CeRhAs (Pnma): theory against experiment

Volume
- calculated, revTPSS: 19 Å³/atom
- calculated, r2SCAN+D4: 19.99 Å³/atom
- calculated, optB86b-vdW: 19.75 Å³/atom
- calculated, GGA-PBE: 20.28 Å³/atom
- calculated, rVV10: 20.89 Å³/atom
- calculated, r2SCAN+rVV10: 19.85 Å³/atom
- calculated, PBE0: 21.31 Å³/atom
- calculated, HSE: 21.32 Å³/atom
- calculated, GGA-PBEsol: 19.22 Å³/atom
- calculated, DFT-LDA: 18.83 Å³/atom
- calculated, r2SCAN+D3: 19.82 Å³/atom
- calculated, AM05: 18.86 Å³/atom
- calculated, r²SCAN: 20.19 Å³/atom
- calculated, revPBE: 20.65 Å³/atom
- expt.: 19.92 Å³/atom (diffraction)

Bulk modulus
- calculated, r2SCAN+D3: 108 GPa
- calculated, r2SCAN, Reuss's bound at 300 K: 80.1 GPa
- calculated, DFT-LDA: 110 GPa
- calculated, BLYP: 85.5 GPa
- calculated, SCAN: 117 GPa
- calculated, GGA-PBEsol: 100 GPa
- calculated, r²SCAN: 105 GPa
- calculated, OFR2: 114 GPa
- calculated, AM05: 106 GPa
- calculated, r2SCAN+D3, Reuss's bound, as under hydrostatic pressure: 92.7 GPa
- calculated, revPBE+D3: 132 GPa
- calculated, GGA-PBE: 103 GPa
- calculated, r2SCAN+rVV10: 108 GPa
- calculated, r2SCAN+rVV10, Reuss's bound, as under hydrostatic pressure: 93.2 GPa
- expt.: 70 GPa (250 K, synchrotron powder XRD in a diamond anvil cell to 2.5 GPa)